When ordered CdS<sub>0.8</sub>Se<sub>0.2</sub> (R3m, No. 160) (pressure: 6 GPa) is calculated with Stillinger-Weber (force field), the volume per atom is 23.2 Å³ per atom.

When Co<sub>2</sub>PtNi (Pmmm, No. 47) is calculated with DFT (PBE), the volume per atom is 12.3 Å³ per atom.

When Zr<sub>3</sub>SiO<sub>4</sub> (Imm2, No. 44) is calculated with DFT (PBE), the volume per atom is 13.0 Å³ per atom.

We ran DFT (PBEsol) on ordered Hf<sub>0.5</sub>Zr<sub>0.5</sub>C (R-3m, No. 166) (+1.6% isotropic strain within the (11-20) plane) and found that its volume per atom is 12.8 Å³ per atom.

When ZrSnS<sub>3</sub>Se (P3m1, No. 156) (uniaxial [1-100] strain of -0.75%) is calculated with PET-OMat-S+D3(BJ) (machine-learned potential), the volume per atom is 22.7 Å³ per atom.

When GaIn<sub>2</sub>Sb<sub>2</sub>As (P3m1, No. 156) is calculated with DFT (PBE), the volume per atom is 32.6 Å³ per atom.

We ran DFT (PBE) on YSc2InN4 (R3m) and found that its volume per atom is 12.7 Å³ per atom.

When rock-salt RbBr (Fm-3m) is calculated with PET-OMat-S (machine-learned potential), the volume per atom is 43.3 Å³ per atom. In experiments on RbBr (Fm-3m), the volume is 40.65 Å³/atom (diffraction).